Simulation summary

Formula & Space group & Method & Result & experimental value \\
\hline
Sr2PbO3 & Imm2, #44 & r²SCAN+rVV10 & volume 17.2 Å3/atom & - \\
Zr4Nb5WAl2 & Amm2, #38 & anisotropic Eliashberg theory in r²SCAN & T_c (anisotropic Eliashberg, r2SCAN) 18.8 K & - \\
CsAg3Te2 & C2/m, #12 & the Wannier-Mott model (on r²SCAN's masses and permittivity) & Wannier exciton Bohr radius a_X 31.9 angstrom; Wannier-Mott exciton binding energy 0.031 eV & - \\
2H-copper scandium oxide & P63/mmc, #194 & DFT-HSE06 & volume 12.8 Å3/atom & volume = 12.78 Å³/atom (200 K, diffraction) \\